Calculated properties

compound  space group  case  theory  remark  result  observed
TiZr3Hf2N6  No. 156  -  PET-OMAD-S (machine-learned potential)  -  shear modulus (Hill average) 141.3 GPa; Young's modulus (Hill average) 356.4 GPa; elastic constant C11 425.3 GPa; elastic constant C12 136.9 GPa; elastic constant C13 186.3 GPa; elastic constant C33 373.0 GPa  -
H2Mg2SiO5  No. 44  -  SCAN  -  computed band gap 4.96 eV  -
ordered CsCl0.25Br0.75  No. 65  -  PBE+D4  doubtful  hole mass (harmonic mean over directions) 1.536 m_e  -
AlN (aluminum nitride)  No. 216  at a pressure of 3 GPa  B3LYP  -  computed band gap 5.25 eV  AlN (zincblende, F-43m) at ambient pressure: band gap = 5.34 eV
4H-silicon carbide  -  relaxed from P63mc  EDIP (force field)  -  elastic constant C44 142.2 GPa  C44 = 163 GPa (4H, 300 K)
WGaAl5O12  No. 1  -  PBEsol  doubtful  hole mass (harmonic mean over directions) 2.657 m_e  -
AlGa2As3  No. 156  P3m1-ordered, unlike-pair fraction 17%  PET-MAD-S 1.6 (machine-learned potential)  -  volume 22.9 Å³/atom  -
TiPt2Si  No. 26  -  PET-OMAD-S (machine-learned potential)  -  energy of formation -0.86 eV/atom  -
CoMgO2  No. 156  -  CHGNet 0.3.0 (machine-learned potential)  not the ground state; without LO-TO splitting  top optical phonon 441 cm-1  -
α-lead fluoride  No. 62  biaxial ε_∥ = -1%, (010) plane  PBEsol  -  lattice constant a 6.344 Å; lattice constant b 3.898 Å; lattice constant c 7.587 Å; density 8.681 g/cm³; mean distance to the nearest neighbour 2.424 Å; shortest distance from Pb to its first shell of neighbours 2.411 Å  PbF2 (cotunnite (alpha), Pnma): a = 6.447, b = 3.902, c = 7.651 Å (powder, 300 K, Pnma setting, x-ray diffraction, on the paper's own axes); unstrained PbF2 (α, orthorhombic, Pnma): density = 8.24 g/cm³
L21 Co2MnSi  -  -  PBEsol  -  bulk modulus 245 GPa  -
AlInCdSe4  -  two-dimensional crystal  TPSS  -  hole mass (harmonic mean over directions) 0.585 m_e  -
ordered Ba0.5Sr0.5ZrO3  No. 225  -  r2SCAN  doubtful: it includes the strain energy of another functional's geometry  energy of formation -3.62 eV/atom  -
SnLiMg  No. 216  -  PBE  -  elastic Debye temperature 222.8 K  -
TiNbN2  No. 123  biaxial ε_∥ = +2%, (100) plane  rev-vdW-DF2  -  density of states within about 0.2 eV of the Fermi level 0.480 states/eV per atom; mean Fermi velocity 7.492 10⁵ m/s; energy relative to the unstrained cell 13.90 meV/atom; mean in-plane stress, positive in tension 10.92 GPa  -
TaTiCN  P3m1  -  PBE  -  volume 10.9 Å³/atom  -